LaGd2Mg3Ir2Pt (Amm2) / r2SCAN / DOS(E$_F$): 0.54 per eV per atom
RbLiSe (P4/nmm, No. 129) / r2SCAN+rVV10 / number of electrons in occupied 4p states per Rb atom: 6.0 / rubidium 4p band centre (filled states only, valence band top at zero): -10.79 eV / number of electrons in occupied 4p states per Se atom: 5.4 / selenium 4p band centre (filled states only, valence band top at zero): -0.97 eV
MnFe$_3$B$_4$ (Pmm2, No. 25) / r2SCAN / ε$_2$^inter(0.5 eV): 47 / ε$_2$^inter(0.75 eV): 34 / ε$_2$^inter(1 eV): 28 / ε$_2$^inter(1.25 eV): 22 / ε$_2$^inter(1.5 eV): 22 / ε$_2$^inter(2 eV): 19
LaEu$_2$SnN (P4/mmm, No. 123) / r2SCAN+rVV10 / number of electrons in occupied 5d states per La atom: 1.8 / occupied La 5d band center relative to the Fermi level: -2.05 eV / number of electrons in occupied 4f states per La atom: 0.2 / occupied La 4f band center relative to the Fermi level: -1.78 eV / number of electrons in occupied 5d states per Eu atom: 1.4 / occupied Eu 5d band center relative to the Fermi level: -2.13 eV
manganite (MnO(OH)) / r2SCAN+U / modulus of elasticity in shear: 70.5 GPa / elastic modulus: 174 GPa / Poisson's ratio σ: 0.23 / density: 4.28 g/cc / bulk modulus B: 104 GPa / universal elastic anisotropy index: 0.50 [experiment: density = 4.3 g/cm³ (monoclinic, 298 K), bulk modulus = 100 GPa (manganite, 300 K, high-pressure powder XRD)]
SrCu$_2$Te$_2$ (P$\bar{3}$m1, No. 164) / r2SCAN / r2SCAN band gap without spin-orbit coupling: 1.20 eV
ordered Ta$_{1.8}$Nb$_{0.2}$O$_5$ (I$\bar{4}$, No. 82) / r2SCAN / splitting of the top two valence bands: 0.00 eV
HfTiRh (I4mm, No. 107) / r2SCAN / ⟨q$_{Bader}$⟩(Hf): 0.60 e / ⟨q$_{Bader}$⟩(Ti): 1.00 e / ⟨q$_{Bader}$⟩(Rh): -1.60 e
YScTe$_2$ (P$\bar{3}$m1, No. 164) / r2SCAN+rVV10 / reflectance at 450 nm: 22 % / reflectance at 550 nm: 21 % / reflectance at 633 nm: 36 % / reflectance at 650 nm: 40 %
C$_{20}$H$_{28}$Br$_2$N$_8$ (P$\bar{1}$, No. 2) / r2SCAN+rVV10 / formation energy: -0.05 eV/atom
Ba$_2$Sr$_7$ (P$\bar{3}$1m, No. 162) / r2SCAN / Sr–Sr nearest-neighbor distance: 4.33 Å / Ba–Ba nearest-neighbor distance: 4.36 Å / distance between the nearest barium and strontium atoms: 4.36 Å
CaCuO$_2$ (Cmcm, No. 63) / r2SCAN+U / electric field gradient (EFG) V$_{zz}$ at calcium nuclei: -1.80 ×10²¹ V/m² / asymmetry parameter η of the Ca EFG tensor: 0.16 / magnitude of e²qQ/h at the Ca site: 1.78 MHz / highest NQR transition frequency for Ca: 0.381 MHz / electric field gradient (EFG) V$_{zz}$ at copper nuclei: -2.63 ×10²¹ V/m² / asymmetry parameter η of the Cu EFG tensor: 0.63
BaSr$_2$Sb$_2$ (P$\bar{3}$m1, No. 164) / HSE06 / theoretical energy band gap: 1.65 eV
Ba$_2$TbReO$_6$ (Fm$\bar{3}$m, No. 225) / r2SCAN / partial DOS of Ba 5d states at E$_F$ per eV and Ba atom: 0.082 / partial DOS of Tb 5d states at E$_F$ per eV and Tb atom: 0.096 / partial DOS of Re 5d states at E$_F$ per eV and Re atom: 2.34 / partial DOS of O 2p states at E$_F$ per eV and O atom: 0.23
BaPoO3 (P21/m) / r2SCAN shifted to the HSE06 gap / 589 nm index of refraction with vibration direction nearly normal to (001): 2.04 / refractive index along the b axis at 589 nm: 2.19 / real part of the refractive index at 589 nm with the electric field 3° off the a axis: 2.49
GeV2S4 (C2/m) / r2SCAN / modulus of elasticity in shear: 44.2 GPa / elastic modulus: 107 GPa / Poisson's ratio σ: 0.21 / density: 3.93 g/cc / bulk modulus B: 60.0 GPa / universal elastic anisotropy index: 0.11
La$_2$RhIr (P2$_1$/m, No. 11) / r2SCAN / electric field gradient (EFG) V$_{zz}$ at rhodium nuclei: 6.47 ×10²¹ V/m² / asymmetry parameter η of the Rh EFG tensor: 0.12
PtCOCl2 (P42/m) / r2SCAN+rVV10 shifted to the HSE06 gap / n(0): 2.03 / ion-clamped dielectric constant: 4.10 / RI at 589 nm: 2.11 / double refraction at long wavelengths: 0.387 / birefringence Δn at 589 nm: 0.419 / Abbe number: 16
Rb$_2$SrPaTe$_4$ (P2/m, No. 10) / HSE06 / theoretical energy band gap: 2.08 eV
CaY$_5$Ru$_4$ (P4/mmm, No. 123) / r2SCAN / Drude plasma energy ħΩ_p: 4.32 eV / √⟨v_F²⟩: 5.39 ×10⁵ m/s / λ × ρ$_0$: 15.2 ×10⁻¹⁶ Ω m² / smallest intraband plasma frequency: 4.13 eV / Drude plasma energy (maximum over directions): 4.41 eV / resistivity–mean free path product along the best axis: 14.2 ×10⁻¹⁶ Ω m²
K$_3$NaO(NO$_2$)$_2$ (Immm, No. 71) / r2SCAN / electron effective mass: 6.50 m₀
Tl$_3$Cr$_2$ZrSe$_6$ (C2/m, No. 12) / r2SCAN+rVV10 / saturation magnetic polarisation J$_s$: 0.28 T / DOS spin polarization at E$_F$: 88 %
CrMn (Pm-3m) / r2SCAN / modulus of elasticity in shear: 60.8 GPa / elastic modulus: 147 GPa / Poisson's ratio σ: 0.21 / density: 6.30 g/cc / bulk modulus B: 84.2 GPa / universal elastic anisotropy index: 1.4
C$_9$H$_{14}$N$_2$O$_7$ (P2$_1$, No. 4) / r2SCAN+rVV10 / effective mass of holes in the c direction: 24 m₀ / hole mass along the b-axis: 33 m₀
AcRuOsSi$_2$ (I$\bar{4}$m2, No. 119) / r2SCAN / real part of the dielectric function at 633 nm: 7.6 / optical dielectric constant (imaginary part, 633 nm): 13
Li$_3$Tm$_2$ScSe$_6$ (C2/m, No. 12) / r2SCAN shifted to the HSE06 gap / n(0): 2.50 / ion-clamped dielectric constant: 6.26 / RI at 589 nm: 2.69 / double refraction at long wavelengths: 0.128 / birefringence Δn at 589 nm: 0.186 / direct-transition absorption onset at α = 1 × 10⁴ cm⁻¹: 3.21 eV
TiRuCl$_6$ (P31m, No. 157) / HSE06 / theoretical energy band gap: 2.24 eV
CuAu$_3$Ge (P2$_1$/m, No. 11) / r2SCAN / average Bader volume of Cu: 11.6 Å3 / average Bader volume of Au: 18.7 Å3 / average Bader volume of Ge: 14.9 Å3
C$_{12}$H$_{12}$O$_6$P$_2$Pb (C2/c, No. 15) / r2SCAN+rVV10 / theoretical energy band gap: 4.56 eV
Li$_3$Zn$_2$Sn$_4$ (P6$_3$/mmc, No. 194) / r2SCAN / Drude plasma energy ħΩ_p: 3.26 eV / √⟨v_F²⟩: 6.65 ×10⁵ m/s / λ × ρ$_0$: 32.0 ×10⁻¹⁶ Ω m² / smallest intraband plasma frequency: 2.69 eV / Drude plasma energy (maximum over directions): 3.51 eV / resistivity–mean free path product along the best axis: 27.2 ×10⁻¹⁶ Ω m²
Gd$_3$InO$_6$ (Cmc2$_1$, No. 36) / r2SCAN / m$_h$* along a: 1.7 m₀ / effective mass of holes in the c direction: 3.2 m₀ / hole mass along the b-axis: 6.8 m₀
seligmannite (PbCuAsS$_3$) / r2SCAN shifted to the HSE06 gap + spin-orbit coupling / theoretical blueshift of the absorption onset from the bandgap: 0.57 eV / direct-transition absorption onset at α = 10 × 10⁴ cm⁻¹: 2.41 eV / direct optical absorption coefficient α at λ = 589 nm: 3.3 per μm / maximum theoretical PV efficiency for a 0.5-micrometer-thick absorber (direct absorption only): 19.3 %